Calculated properties

crystal  symmetry  case  lab value  method  remark  computed minimum direct energy gap [eV]
LiCaN  Pnma  -1% biaxial strain in the (001) plane  -  LDA  -  1.559
calcite-type scandium borate  -  (0001) plane strained biaxially by +1.2%  -  LDA  -  3.961
YNbO₄ (yttrium niobate)  P4̄m2  P = 10 GPa  YNbO4 (C2/c) at ambient pressure: band gap 4.1 eV (powder, absorption edge and luminescence excitation)  GGA-PBEsol  -  2.143
alpha-Al2O3  R-3c  -  band gap 8.7 eV (hR10, ceramic, >99% purity)  TPSS  -  6.447
vacancy-ordered double perovskite cesium tin(IV) chloride  -  (001) plane strained biaxially by +1.5%  unstrained Cs2SnCl6 (Fm-3m): optical gap 4.66 eV (diffuse reflectance)  HSE06@PBE  -  4.024
CsNbWO₆  Imma  +4.5% biaxial strain parallel to (100), zero out-of-plane strain  -  r²SCANh  -  3.822
t-zirconium dioxide  -  uniaxial strain ε = +1% along [110]  ZrO2 (tetragonal, P42/nmc): smallest direct gap 5.87 eV (film, nanostructure, 5 nm layers in Al2O3 nanolaminate, Al2O3 absorption subtracted, optical transmission and reflection)  HSE06@PBE  -  6.111
A-type lanthana  -  uniaxial strain ε = -1% along [0001]  La2O3 (C-form, Ia-3): optical gap 5.6 eV (film, onset of strong absorption, UV absorption edge)  PBE+D3(BJ)  -  4.000
Pb₂ZrTiO₆ (PZT 50/50)  P4/mmm  -  -  AM05  -  1.612
Ga₇Te₁₀  R32  -  -  HSE06@PBE  -  1.626
BaSrSn₂Se₆  Imm2  -  -  HSEsol  -  0.230
MgZnAl₄S₈  F4̄3m  -  -  GGA-PBE  -  2.539
SrCaZrTiO₆  I4̄  uniaxial strain ε = +1% along [100]  -  LDA  -  2.874
CdZnTe₂  P3m1  P = 3 GPa  -  GGA-PBE  -  0.978
Si3C5  P-43m  -  -  GW (G₀W₀@PBE)  -  2.177
SnSiC2  R3m  -  -  GW (G₀W₀@PBE)  -  2.868
Cd₃S₂Se  P3m1  -  -  GW (G₀W₀@PBE)  -  1.412
InBN₂  P3m1  at the lattice parameters of GaBN₂  -  GW (G₀W₀@PBE)  -  2.594
ZnSnGe2O7  C2  -  -  GW (G₀W₀@PBE)  -  4.282
cubic hafnia  Fm3̄m  -  HfO2 (phase not stated): smallest direct gap 5.9 eV  LDA  -  3.624
BiSBr (bismuth sulfide bromide)  -  freestanding sheet, isotropic in-plane strain of +1.5%  -  HSEsol  -  2.265
Mo₂Se₃Te  P3m1  uniaxial strain ε = -0.5% along [112̄0]  Mo2Se3Te (alloy, P63/mmc): optical gap 1.42 eV (1 layer, photoluminescence peak)  GW (G₀W₀@LDA)  doubtful  1.278
KRbInNaCl₆  F4̄3m  at the lattice parameters of KRbInCuCl₆  -  GGA-PBEsol  -  3.428
Pb₅S₄Se  I4/mmm  -  -  GGA-PBEsol  -  0.156
SnGeO₄  Cmmm  +1.5% biaxial strain parallel to (001), zero out-of-plane strain  -  HSE06@PBE  -  2.436
HfZrSnS₆  P3m1  at the lattice parameters of HfZrSnSe₆  -  LAK  -  2.119
SnMgO₂  -  freestanding sheet, -3% uniaxial strain along the shortest lattice vector  -  PW91  -  2.984
InScSe3  P63/mmc  -  -  PBEsol0  -  1.488
rock-salt ZnO  Fm-3m  +2% uniaxial strain along [110], other dimensions held  unstrained ZnO (P63mc): band gap 3.37 eV (300 K)  PBE0@PBE  -  4.184
pyrochlore La2Hf2O7  Fd-3m  -  -  SCAN  -  4.870
NaCu₇O₄  P2/m  -  -  GGA-PBEsol  -  0.724
Ba₂InNbO₆ (barium indium niobate)  P4/mmm  (001) plane strained biaxially by +3%  -  HSE03  -  2.389